Computed values

crystal	space group	theory	atomic volume [Å^3/atom]	experiment
Sc3AlO6	R-3	DFT-r2SCAN	11.0	-
Ti5O	C2/c, monoclinic	DFT-r2SCAN	14.9	-
Hf2CN	P4/mmm, tetragonal	DFT-r2SCAN	12.0	-
YBiTe3	R3m, rhombohedral	r2SCAN+D4	34.9	-
Ta4GaC3	P63/mmc, hexagonal	DFT-r2SCAN	12.7	-
hcp Tl	-	DFT-r2SCAN	30.1	volume = 28.57 Å³/atom (297 K, diffraction)
B-type Sc2O3	C2/m	DFT-r2SCAN	11.1	Sc2O3 (Ia-3): volume = 11.89 Å³/atom (296 K, diffraction)
Zr3Zn3N	Fd-3m, cubic	DFT-r2SCAN	15.7	-
Aurivillius-phase BaBi2Ta2O9	I4/mmm, tetragonal	DFT-r2SCAN	13.7	volume = 14.09 Å³/atom (diffraction)
CaLa5S8	I-4	DFT-r2SCAN	23.8	-
Hf2ZnN	P63/mmc, hexagonal	DFT-PBEsol	15.3	-
MoSi	P213, cubic	DFT-r2SCAN	14.3	-
BGO (Bi4Ge3O12)	-	DFT-r2SCAN	15.4	volume = 15.34 Å³/atom (diffraction)
Ni4GaGe	Pmc21, orthorhombic	r2SCAN+rVV10	11.3	-
Y5Pu3Se8	R-3m, rhombohedral	DFT-r2SCAN	24.6	-
C15b ZrNi5	-	DFT-r2SCAN	12.2	-